According to DFT-r2SCAN, scheelite-type PbWO4 in I41/a has a bulk modulus of 76 GPa. When it is measured, the bulk modulus is 64 GPa (scheelite type, 298 K, K' fixed at 4).

At the r²SCAN+rVV10 level, CsCl-type magnesia shows a volume of 8.9 Å³/atom. Measurements on MgO (Fm-3m) find a volume of 9.35 Å³/atom (300 K, diffraction).

According to band alignment (HSE06, as a correction to r²SCAN+U), the (1 0 0) face of cubic nickel germanate in No. 227 (remark: about 0.9 eV more on a face of like energy) has a barrier for electrons from GaAs by HSE06 of -0.41 eV and a limiting barrier from GaAs by HSE06 at the most stable face of -0.41 eV.

According to DFT-r2SCAN, ZrNiZn4 in Pmma has a formation energy of -0.28 eV/atom.